Calculated properties

At the PBE+U level, sodium manganese dioxide in P-1 shows a max. atomic spin moment ms of 3.854 Bohr magnetons. As measured, NaMnO2 (P-1) has an ordered moment of 2.92 μB (for Mn, neutron powder diffraction). According to PBE+U, AlMnKF6 in Imma has a max. atomic spin moment ms of 4.680 Bohr magnetons. According to SCAN, manganese(II) oxide in R-3m has a max. atomic spin moment ms of 4.445 Bohr magnetons. In experiments on it, the ordered moment is 4.61 μB (for Mn, 2 K, neutron powder diffraction). At the DFT (r2SCAN) level, VAgGe2O6 in C2/c shows a max. atomic spin moment ms of 1.850 Bohr magnetons. At the DFT-PBE level, CsMnI3 in P63/mmc (+2% biaxial strain in the (0001) plane) shows a max. atomic spin moment ms of 4.228 Bohr magnetons, an energy relative to the unstrained structure of 1.873 meV per atom and an average in-plane stress (σxx + σyy)/2 (tensile > 0) of 0.388 GPa. In experiments on unstrained CsMnI3 (P63/mmc), the ordered moment is 3.7 μB (for Mn, at a low temperature, by neutron scattering). According to DFT-PBE, spinel cobalt rhodite has a max. atomic spin moment ms of 2.264 Bohr magnetons. Experiment gives CoRh2O4 (Fd-3m) an ordered moment of 3.11 μB (cubic spinel, for Co, 4 K, neutron powder diffraction). At the DFT-PBE level, β-Mn2V2O7 in C2/m (+3% biaxial strain in the (100) plane) shows a max. atomic spin moment ms of 4.259 Bohr magnetons, an energy relative to the unstrained structure of 11.01 meV per atom and an average in-plane stress (σxx + σyy)/2 (tensile > 0) of 4.726 GPa. In the lab, unstrained Mn2V2O7 (alpha, triclinic, P-1) shows an ordered moment of 5.19 μB (single crystal, for Mn, 4 K, single-crystal neutron diffraction refinement). According to DFT (r2SCAN), La2FeAlO6 in Fm-3m (at 2.5 GPa) has a max. atomic spin moment ms of 3.896 Bohr magnetons. According to DFT-PBEsol, MnBaSb2 in I4/mmm (uniaxial strain ∥ [110]: +0.5%) has a max. atomic spin moment ms of 3.626 Bohr magnetons, an energy relative to the unstrained structure of 0.160 meV per atom and a stress along the uniaxial loading direction (positive for tension) of 0.356 GPa. Experiment gives MnBaSb2 (I4/mmm) an ordered moment of 3.95 μB (for Mn, at 4 K, by neutron diffraction, on a single crystal). At the PBE+U level, Li6TiCr2F18 in P-3m1 shows a max. atomic spin moment ms of 2.030 Bohr magnetons. At the PBE+U level, NbCrNaO5 in C2/c shows a max. atomic spin moment ms of 1.950 Bohr magnetons. According to PBE+U, FeCs2S2O8 in R-3m has a max. atomic spin moment ms of 3.800 Bohr magnetons. At the DFT (r2SCAN) level, Li2FeV3O8 in Cmc21 shows a max. atomic spin moment ms of 4.090 Bohr magnetons. At the DFT (r2SCAN) level, GaMnLiF6 in P321 shows a max. atomic spin moment ms of 4.640 Bohr magnetons. According to PBE+U, VAg2MgF7 in Imma has a max. atomic spin moment ms of 1.900 Bohr magnetons. At the hybrid DFT (HSE06) level, VNiSbO6 in Cc (lattice fixed to that of NiVBiO6) shows a max. atomic spin moment ms of 1.674 Bohr magnetons. At the DFT-PBE level, Bi2CrTi4 in I4/mcm shows a max. atomic spin moment ms of 0.000 Bohr magnetons. At the hybrid DFT (HSE06) level, RuSnBa2O6 in Fm-3m shows a max. atomic spin moment ms of 1.139 Bohr magnetons. According to DFT (r2SCAN), WNbCo2O8 in C2/m has a max. atomic spin moment ms of 2.900 Bohr magnetons. At the DFT (r2SCAN) level, MnCu3Li2F8 in R-3m shows a max. atomic spin moment ms of 4.610 Bohr magnetons. At the DFT (r2SCAN) level, LiCo2F7 in C2/c shows a max. atomic spin moment ms of 3.190 Bohr magnetons. According to DFT-PBEsol, Nd2O3 in P-3m1 (+1% biaxial strain in the (0001) plane) has a max. atomic spin moment ms of 2.828 Bohr magnetons, an energy relative to the unstrained structure of 2.081 meV per atom and an average in-plane stress (σxx + σyy)/2 (tensile > 0) of 2.460 GPa. As measured, unstrained Nd2O3 (trigonal A-type, P-3m1) has an ordered moment of 1.87 μB (ceramic, for Nd, 0.28 K, neutron powder diffraction). At the DFT (r2SCAN) level, ilmenite-type manganese metastannate (-1.5% equibiaxial strain in (0001)) shows a max. atomic spin moment ms of 4.521 Bohr magnetons, an energy relative to the unstrained structure of 5.785 meV per atom and an average in-plane stress (σxx + σyy)/2 (tensile > 0) of -5.040 GPa. At the DFT-PBEsol level, FeLiF4 in I4_1/amd (at a pressure of 5 GPa) (remark: not the ground state) shows a max. atomic spin moment ms of 4.132 Bohr magnetons.